Task: estimate the r2SCAN result for a nanosheet of ZrSn₃Se₈.
Answer: conduction band minimum below the vacuum level 5.8 eV

Task: estimate the r²SCANh result for a nanosheet of InCr₃O₄Cl₄ in Pmm2, #25 (1 ML) (remark: doubtful).
Answer: conduction band minimum below the vacuum level 4.2 eV

Task: estimate the HSE06@PBE result for the (11-20) surface of Ga2AlSb3 in P3m1 (4.4 Å film).
Answer: conduction band minimum below the vacuum level 3.5 eV

Q: What does PBE give for a (11-20)-oriented surface of ordered Ga₀.₅Al₀.₅N in P3m1, #156 (6.3 Å thick film)?
A: The conduction band minimum below the vacuum level is 3.7 eV.

Task: estimate the r²SCAN+rVV10 result for a nanosheet of thallium(I) oxide in R-3m, #166 (3-layer).
Answer: conduction band minimum below the vacuum level 3.9 eV

Task: estimate the PBE result for the (0001) surface of β-Ge3N4 in P63/m (4.7 Å film).
Answer: conduction band minimum below the vacuum level 5.7 eV

Q: What does LDA give for the (100) surface of Ga3Al2As5 in Imm2 (8.1 Å film)?
A: The conduction band minimum below the vacuum level is 4.1 eV.

Q: What does PBE give for a (11-20)-oriented surface of YNbN₂S in P-6m2, #187 (7.3 Å thick film)?
A: The conduction band minimum below the vacuum level is 4.8 eV.

Task: estimate the optB88-vdW result for a nanosheet of W₂MoS₆ in Cm, #8 (1 ML).
Answer: conduction band minimum below the vacuum level 4.1 eV

Q: What does PBE give for the (110) surface of chalcopyrite CuAlSe2 in I-42d (4.0 Å film)?
A: The conduction band minimum below the vacuum level is 3.3 eV.

Q: What does PBEsol give for a (001)-oriented surface of silver diphosphide in P2₁/c, #14 (10.7 Å thick film)?
A: The conduction band minimum below the vacuum level is 5.1 eV.

Task: estimate the r2SCAN result for a (001)-oriented slab of silica (thickness ≈ 9 Å, Se substituted for the outermost O).
Answer: conduction band minimum below the vacuum level 3.9 eV

Task: estimate the HSE06@PBE result for a (11-20)-oriented surface of ordered Cd₀.₂₅Hg₀.₂₅Zn₀.₅S in P3m1, #156 (8.0 Å thick film).
Answer: conduction band minimum below the vacuum level 4.1 eV

Q: What does HSE06@PBE give for a (10-10)-oriented surface of hexagonal cadmium telluride (11.9 Å thick film)?
A: The conduction band minimum below the vacuum level is 3.7 eV.
As measured, CdTe (F-43m) has an electron affinity of 4.28 eV.

Task: estimate the PBEsol result for a nanosheet of 3R-molybdenum disulfide in R3m, #160 (1 ML).
Answer: conduction band minimum below the vacuum level 4.2 eV
Measurements on MoS2 (P63/mmc) find an electron affinity of 4 eV.

Task: estimate the LDA result for the (001) surface of HfO2 in Pbca (5.1 Å film).
Answer: conduction band minimum below the vacuum level 4.6 eV
Measurements on HfO2 (phase not stated) find an electron affinity of 2.7 eV.

Task: estimate the optB88-vdW result for a sheet of 24H-CdI2 in P3m1 (1 layer).
Answer: conduction band minimum below the vacuum level 3.9 eV

Q: What does PBEsol0 give for a (110)-oriented surface of double perovskite Ba₂ZnMoO₆ (11.6 Å thick film)?
A: The conduction band minimum below the vacuum level is 2.9 eV.

Task: estimate the PBE result for a (010)-oriented surface of ordered Cd₀.₆Zn₀.₄S₀.₄Se₀.₆ in Cm, #8 (8.3 Å thick film).
Answer: conduction band minimum below the vacuum level 4.2 eV

Task: estimate the HSEsol result for a (11-20)-oriented surface of hexagonal tungsten trioxide in P6/mmm, #191 (12.3 Å thick film).
Answer: conduction band minimum below the vacuum level 6.3 eV
Experimentally, WO3 (P21/c) has an electron affinity of 6.4 eV.

Task: estimate the r²SCAN+rVV10 result for a nanosheet of SnPtS₄ in P2/m, #10 (2-layer).
Answer: conduction band minimum below the vacuum level 5.0 eV

Task: estimate the HSE06 result for a nanosheet of ordered GeTe₀.₇₅Se₀.₂₅.
Answer: conduction band minimum below the vacuum level 3.2 eV

Task: estimate the RPBE result for a (110)-oriented surface of zinc-blende ZnS in F-43m, #216 (3.8 Å thick film).
Answer: conduction band minimum below the vacuum level 2.9 eV
Measurements on it find an electron affinity of 3.8 eV ((110) face, photoemission ionisation energy minus band gap).

Task: estimate the MS2 result for a (11-20)-oriented surface of ordered Ge₀.₂₅Si₀.₇₅ in R3m, #160 (H-terminated 3.9 Å slab).
Answer: conduction band minimum below the vacuum level 2.7 eV